Calculated properties

- ScAlO3 perovskite [Pnma], (100) surface, 10.4 Å film: r²SCAN+D3(BJ) electron affinity 2.94 eV
- SrIr₂O₆ [P3̄1m], Pt on the Ir site (Pt_Ir), 1 of 6 replaced: MS0 density of states N(E) averaged over approximately EF ± 0.4 eV 0.532 states/eV per atom, spin polarisation of the electronic states near the Fermi level -9.69 %, total magnetization of the cell 3.304 μ_B, maximum spin magnetic moment on a single atom 0.715 μ_B
- CaPbO3 [Pnma], (001) surface, 11.3 Å film: r²SCAN γ_surf 1.07 J m⁻²
- barium orthotitanate [P2₁/c]: PBEsol formation enthalpy -3.09 eV atom⁻¹; vs experiment: formation enthalpy -2243 kJ/mol, or -3.321 eV per atom
- CoIr₃Sb₄P₄ [P1]: r²SCAN (remark: doubtful) electron effective mass 0.43 m₀
- InGa₂Al₂N₅ [I4mm], (110) surface plane, slab thickness = 4.3 Å: HSE06 computed bandgap energy 1.68 eV
- In₃AlPAs₃ [Pm], Sn on the Al site (Sn_Al), 1 of 4 replaced: r²SCAN (remark: doubtful) ΔE_sub 1.61 eV
- Ga₃AlP₂Sb₂ [R3m], (112̄0) surface plane, slab thickness = 6.1 Å: HSE06 electron affinity 4.69 eV